Simulation summary

monoclinic hafnium(IV) oxide, +3.38% [001]/[010] shear strain by PBEsol (remark: without LO-TO splitting) => highest optical phonon frequency at Γ 759 cm-1; vs experiment: unstrained HfO2 (P21/c): highest zone-centre phonon 773 cm⁻¹ (Raman scattering)
Ca2BiSbO6 [C2/m] by HSE06 => theoretical E_g (direct) 4.122 eV
MgScZr2 [No. 25] by r²SCAN => electron-phonon resistivity at 300 K 63.5 μΩ cm
HfCrSi2C4 [No. 156], with the lattice vectors of HfMoSi2C4 by HISS => maximum spin magnetic moment on a single atom 2.331 μ_B
Sc3Pd2Zn [P4/mmm] by HSE06 => volume per atom 18.3 Å³/atom
Tl2TeS4 [I4/m] by PBEsol (remark: doubtful) => static relative permittivity 23.6
LiLa2CuO2S2 [No. 115], -1.6% biaxial strain parallel to (100) by HISS => theoretical E_g (direct) 3.725 eV
bismuth thiobromide (BiSBr) [No. 156] by HSE06+D3 => theoretical E_g (direct) 2.493 eV; vs experiment: BiSBr (Pnma): smallest direct gap 2.03 eV (film, photothermal deflection spectroscopy)
MnZnS2 [No. 115], with the lattice vectors of MnZnSe2 by LDA+U => magnetization M 0.00 Bohr magnetons per atom
MgTl2Te4 [No. 166] by rVV10 => elastic tensor component C33 53.10 GPa, elastic tensor component C44 7.03 GPa, Poisson's ratio (Hill) 0.347
KNa2Ag3SbP [No. 160] by r²SCAN => average electron effective mass 0.26 mₑ
In2AlBN4 [No. 82], uniaxially strained by +1% along [110] by PBEsol+D3(BJ) => volume per atom 11.1 Å³/atom
BaMn2Sn2 [No. 139] by HSE06 => magnetization M 0.00 Bohr magnetons per atom
B20-type manganese monogermanide, at p = 10 GPa by PBEsol => magnetization M 0.50 Bohr magnetons per atom; vs experiment: MnGe (B20, P213) at ambient pressure: saturation moment per atom 0.95 μB (in a saturating field, 5 K, approximate; field-induced technical saturation above about 13 T, helimagnet, magnetization curves)
L12 PdCu3 [Pm-3m] by HSE06 (remark: without LO-TO splitting) => highest optical phonon frequency at Γ 227 cm-1
MgSnS2 [R-3m], at 2 GPa by SevenNet-0 (machine-learned potential) (remark: without LO-TO splitting) => highest optical phonon frequency at Γ 318 cm-1
Cs2LiBiCl6 [No. 225] by B1WC (remark: without LO-TO splitting) => highest optical phonon frequency at Γ 279 cm-1
Nb5Fe [No. 123], +0.8% biaxial strain parallel to (001) by LDA => volume per atom 16.3 Å³/atom
Ti4AuCu [No. 123], with the lattice vectors of Ti4NiCu by r²SCAN => mean NN distance 2.667 Å, average Au-site bond length (8 nearest neighbors) 2.761 Å
Ta3MoCo2 [No. 42] by PBEsol => volume per atom 14.7 Å³/atom
MgZnSSe [P4/mmm] by r²SCAN (remark: without LO-TO splitting) => highest optical phonon frequency at Γ 259 cm-1
NaLuBi2O6 [R3] by SevenNet-l3i5 (machine-learned potential) => volume per atom 15.1 Å³/atom
TaZrVN3 [No. 174] by PBEsol => softest optical mode frequency at q = 0 (negative if unstable) 166.0 cm-1, 300 K lattice-scattering resistivity in the basal plane 47.95 μΩ cm, c-axis resistivity due to electron-phonon scattering at 300 K 36.99 μΩ cm, electron-phonon coupling strength λ 0.439, mean free path of electrons at 300 K 5.379 nm
Cs2CdSnCl6 [No. 225] by WC => average electron effective mass 0.30 mₑ